1. ScKFr$_2$Cl$_6$ (space group No. 225): SCAN atomic volume 32 Å^3/atom
2. AlAgGeO$_4$ (space group No. 82): r²SCAN E$_{form}$ -1.9 eV/atom
3. La$_2$SbSe (space group No. 227), +2.4% biaxial strain in the (001) plane: sX-LDA theoretical band gap E$_g$ 0.0 eV
4. CsInHgSe2 (space group Cmme): GGA-PBEsol atomic volume 35 Å^3/atom
5. HgAgKS$_2$ (space group No. 12), +3% biaxial strain in the (010) plane, other dimensions held: HSE mean nearest-neighbour distance 2.636 angstrom, distance from mercury to the closest atom in its first coordination shell 2.438 angstrom, maximum distance from Hg to its first-shell neighbors 2.560 angstrom
6. C14H18Cu2Cl4N2 (space group C2/m): optB88-vdW theoretical minimum vertical band gap 0.280 eV
7. CdSrNa$_2$Sb$_2$ (space group No. 115): DFT-LDA (remark: doubtful: it includes the strain energy of another functional's geometry) E$_{form}$ -0.5 eV/atom
8. Sn$_4$Ti$_6$Zr (space group No. 166), -2% biaxial strain in the (0001) plane: r²SCAN a-axis lattice constant 5.591 angstrom, lattice parameter c 22.77 angstrom, density 6.894 g/cm^3, mean nearest-neighbour distance 2.794 angstrom, distance from titanium to the closest atom in its first coordination shell 2.738 angstrom, maximum distance from Ti to its first-shell neighbors 3.200 angstrom
9. CsCl-type PuTe: DFT-LDA DOS within ~0.2 eV of E$_F$ 2.709 states/eV per atom, mean Fermi velocity ⟨v$_F$⟩ 1.023 10⁵ m/s, spin polarisation near the Fermi level 89.16 %, VRH shear modulus G 40.99 GPa, polycrystalline Young's modulus (Hill) 104.4 GPa, stiffness matrix element C11 124.5 GPa
10. ordered Ca$_{0.5}$Sr$_{0.5}$ZrO$_3$ (space group No. 121), at 4 GPa: DD-r2SCANH theoretical minimum vertical band gap 6.231 eV
11. spinel MoAg$_2$O$_4$: PBEsol+DMFT theoretical band gap E$_g$ 2.1 eV; vs observed: optical gap = 3.38 eV (the highest of five samples, the lowest being 3.30 eV, at an unstated temperature, by diffuse reflectance, on a powder)
12. InAsS$_4$ (space group No. 82): GGA-PBEsol Θ$_D$ (elastic) 193.3 K
13. LaF$_3$ (space group No. 194), -2% uniaxial strain along [0001]: GGA-PBEsol E$_{onset}$ (α = 10 μm⁻¹) 6.819 eV, reflectivity R(λ = 589 nm) 7.542 %, optical constant n at 589 nm 1.757, extinction coefficient κ (λ = 589 nm) 0.000, optical constant n at 193 nm 2.130, extinction coefficient κ (λ = 193 nm) 0.007; vs observed: unstrained LaF3 (P-3c1): refractive index = 1.592 (single crystal, at 1064 nm, 300 K)
14. PSF$_3$ (space group No. 31), at 8 GPa: vdW-DF-cx electron effective mass 1.16 m₀
15. NbFeBa$_2$O$_6$ (space group No. 225): HSE (remark: not the ground state) maximum spin magnetic moment on a single atom 4.230 Bohr magnetons
16. Co$_8$MoNb$_2$Ta (space group No. 156), at 10 GPa: rev-vdW-DF2 DOS within ~0.4 eV of E$_F$ 1.462 states/eV per atom